Simulation summary

According to rev-vdW-DF2, the (101) surface of ordered Ta2Ge0.5Si0.5 (space group No. 124) (3.9 Å thick layer) has a calculated band gap of 0.0 eV.
According to HSE06@PBE, Ga5NP4 (space group No. 44) has a calculated band gap of 1.0 eV.
At the hybrid DFT (HSE06) level, the (001) surface of Fe-Pt-Pd compound Fe2Pt2Pd5 (space group No. 12) (7.8 Å thick layer) shows a calculated band gap of 0.0 eV.
According to hybrid DFT (HSE06), the Mg-Zr-Pd-Cu compound MgZrPdCu (space group No. 216) has a calculated band gap of 0.0 eV.
At the DFT (r2SCAN) level, the (001) surface of Nb-W compound NbW (space group No. 129) (12.9 Å thick layer) shows a calculated band gap of 0.0 eV.
At the HSEsol level, the (100) surface of potassium tin bromide (K2SnBr4) (space group No. 12) (12.4 Å thick layer) shows a calculated band gap of 3.5 eV.
At the mBJ level, Cs5AuAsP (space group R3m) shows a calculated band gap of 1.3 eV.
According to optB88-vdW, the (100) surface of yttrium scandium nitride (YSc2N3) (space group No. 59) (9.7 Å thick layer) has a calculated band gap of 0.6 eV.
At the HSEsol level, the (010) surface of Ca4AuSnN2 (space group Amm2) (5.2 Å film) shows a calculated band gap of 0.0 eV.
At the vdW-DF-cx level, a film, in (100) orientation, of lead tin sulfide (Pb2SnS3) (film thickness ~8 Å, {110}-oriented with respect to the parent cubic axes) shows a calculated band gap of 1.1 eV.
According to mTASK, SnBi4S7 (space group Cm) has a calculated band gap of 1.0 eV.
According to HSE03, a film, in (11-20) orientation, of La-Ir-Zn compound LaIrZn (approximately 11 Å thick, with Co on the outermost Ir sites) has a calculated band gap of 0.0 eV.
At the hybrid DFT (HSE06) level, Ga3Al2Sb5 (space group C2) shows a calculated band gap of 1.4 eV. Experimentally, Al0.4Ga0.6Sb (alloy, F-43m) has a band gap of 1.16 eV (300 K, cast ingot, p-type 8.6e17 to 2.8e18 cm-3, optical).
At the DFT (r2SCAN) level, the (110) surface of La-Sc-Al compound LaScAl2 (space group No. 123) (12.5 Å thick layer) shows a calculated band gap of 0.0 eV.
According to hybrid DFT (HSE06), the (101) surface of NbSiSb (space group No. 129) (6.6 Å thick layer) has a calculated band gap of 0.0 eV.
At the vdW-DF3-opt1 level, the (101) surface of NiCu2Zn3 (space group P4/mmm) (10.4 Å film) shows a calculated band gap of 0.0 eV.
At the DFT-PBEsol level, the Au-Cu-Zn compound AuCu2Zn (space group No. 47) shows a calculated band gap of 0.0 eV.
According to GW (G0W0@r²SCAN), a 2D sheet of ordered GeS0.25Se0.75 (space group No. 11) (1-layer-thick film) has a calculated band gap of 2.3 eV. Experiment gives GeS0.25Se0.75 (alloy, Pnma) a band gap of 1.27 eV (nanostructure, diffuse reflectance).
According to hybrid DFT (HSE06), a (100) film of Ag4Al3 (about 11 Å thick ({211} on the underlying cubic axes), with Li for the outermost Ag) has a calculated band gap of 0.0 eV.
At the hybrid DFT (HSE06) level, barium ruthenium oxide (BaRuO3) (space group No. 74) shows a calculated band gap of 0.0 eV.
According to DFT (r2SCAN), fluorite-type PtAl2 has a calculated band gap of 0.0 eV. In the lab, PtAl2 (Fm-3m) shows a band gap of 0 eV (a metal, no gap).
According to hybrid DFT (HSE06), the (110) surface of Rh-Au-Ga compound RhAuGa3 (space group No. 12) (8.7 Å thick layer) has a calculated band gap of 0.0 eV.
According to HSE12s, the (100) surface of CaCu2GeSe4 (space group No. 121) (12.2 Å thick layer) has a calculated band gap of 2.0 eV.
At the DFT-PBEsol level, the (001) surface of PtGeSb (space group No. 14) (8.8 Å thick layer) shows a calculated band gap of 0.0 eV.
At the DFT-PBEsol level, the (10-10) surface of americium chloride (AmCl3) (space group No. 176) (12.7 Å thick layer) (remark: doubtful) shows a calculated band gap of 0.0 eV.
According to rVV10, ordered Mo0.75W0.25Te2 (space group No. 6) has a calculated band gap of 0.0 eV.
According to rVV10, Li2S (space group Pnma) has a calculated band gap of 4.0 eV.
According to hybrid DFT (HSE06), the (110) surface of V-Mo-Ir compound V4MoIr5 (space group No. 123) (3.9 Å thick layer) has a calculated band gap of 0.0 eV.
According to DFT (r2SCAN), the (010) surface of RhNiCu2 (space group C2/m) (5.1 Å film) has a calculated band gap of 0.0 eV.
At the r²SCAN+SOC level, the (10-11) surface of PtAu8Ag6 (space group R-3) (11.7 Å film) shows a calculated band gap of 0.0 eV.
According to DFT-PBEsol, the (010) surface of strontium calcium sulfide (SrCa5S6) (space group No. 12) (6.0 Å thick layer) has a calculated band gap of 1.3 eV.
At the DFT (r2SCAN) level, a film, in (010) orientation, of Ag-Au-Cu-Sn compound AgAuCuSn (thickness ≈ 9 Å, indices referred to the ordered cell) shows a calculated band gap of 0.0 eV.